GGA-PBE run on triclinic RbNbO3 finished: calculated E_gap = 3.48 eV
GGA-PBE run on C40 TaSi2 (P6222) finished: calculated E_gap = 0.00 eV [expt.: band gap 0 eV (a metal, no gap)]
r²SCAN run on hexagonal Ti2CdN (P63/mmc) finished: calculated E_gap = 0.00 eV
r²SCAN run on trigonal Li5Sc2Zr3S10 (P3m1) finished: calculated E_gap = 0.00 eV
HSE run on rhombohedral La2CdS2I4 (R-3m) finished: calculated E_gap = 2.92 eV
r²SCAN run on La3Pd4Si4 (Immm) finished: calculated E_gap = 0.00 eV [expt.: band gap 0 eV (a metal, no gap)]
HSE run on trigonal PoTe2 (P-3m1) finished: calculated E_gap = 0.71 eV
HSE run on CaAl2P2 (P63/mmc) finished: calculated E_gap = 0.88 eV
HSE run on rhombohedral ordered W0.5Mo0.5O3 (R3m) finished: calculated E_gap = 3.45 eV
HSE run on tetragonal KBa2GaSe4 (I-42m) finished: calculated E_gap = 2.92 eV
HSE run on CO2 (R-3c) finished: calculated E_gap = 7.83 eV
r²SCAN+D4 run on orthorhombic POCl3 (Pnma) finished: calculated E_gap = 5.11 eV
HSE run on Na5CuO2(CO3) (Pmm2) finished: calculated E_gap = 3.17 eV
r²SCAN+U run on monoclinic CaMn2F10 (C2) finished: calculated E_gap = 2.40 eV
r²SCAN run on tetragonal La2ZnTiO6 (I4/m) finished: calculated E_gap = 3.36 eV [expt.: La2ZnTiO6 (P21/c): band gap 3.9 eV (powder, diffuse reflectance)]
r²SCANh run on LuCd2TaO6 (C2/m) finished: calculated E_gap = 3.59 eV
r²SCAN+rVV10 run on tetragonal Co3Mn4S6Br2 (P-4m2) finished: calculated E_gap = 0.96 eV
r²SCAN+rVV10 run on orthorhombic TlCrCl3 (Pnma) finished: calculated E_gap = 0.90 eV
r²SCAN run on monoclinic Li3Ba2Pt12Ga2 (C2/m), no spin finished: calculated E_gap = 0.00 eV
r²SCAN+rVV10 run on tetragonal Cs3AgF6 (I4/mmm) finished: calculated E_gap = 0.59 eV
HSE run on Cs2Rb2OCl2 (I4/mmm) finished: calculated E_gap = 2.08 eV
r²SCAN+rVV10 run on LaCuGeSe4 (I-4) finished: calculated E_gap = 0.48 eV
DD-r²SCANH with spin-orbit coupling run on LuYO2I2 (P4mm) finished: calculated E_gap = 4.85 eV
r²SCAN run on rhombohedral Ra2PaSbO6 (R3) finished: calculated E_gap = 2.19 eV
HSE run on cubic Li3AsSe4 (P-43m) finished: calculated E_gap = 1.03 eV
HSE run on triclinic CuScW2O8 (P-1) finished: calculated E_gap = 2.08 eV
GGA-PBE run on tetragonal EuCo2Os2B4 (P-4) finished: calculated E_gap = 0.00 eV
r²SCAN run on hexagonal Ba2Pt9B6 (P6/mmm) finished: calculated E_gap = 0.00 eV [expt.: Ba2Pt9B6 (Ba2/3Pt3B2 type, hexagonal): band gap 0 eV (a metal, no gap)]
DD-RSH-CAM with spin-orbit coupling run on BaPoTeO6 (P-6c2) finished: calculated E_gap = 4.63 eV
HSE run on hexagonal Zr2N2Te (P63/mmc) finished: calculated E_gap = 0.00 eV
DD-r²SCANH with spin-orbit coupling run on monoclinic NaAuS4O14 (P21/c) finished: calculated E_gap = 6.11 eV
HSE run on triclinic K3Ag(CN)3 (P-1) finished: calculated E_gap = 3.09 eV